Simulation summary

In the lab, C30H16N9 (P-1) at ambient pressure shows a volume of 11.43 Å³/atom (100 K, diffraction). At the BEEF-vdW level, C30H16N9 (P-1, #2) (at a pressure of 1 GPa) shows a volume of 11 Å³/atom. According to SG4, SrNiSn2Ge (I4mm, #107) has a volume of 22 Å³/atom. According to rMS-RPBEl, NiPtSi4 (P21212, #18) has an energy of formation of -0.3 eV/atom. At the rev-vdW-DF2 level, Zr2TiVS8 (P-3m1) shows a largest spin moment on one atom of 1.110 μB.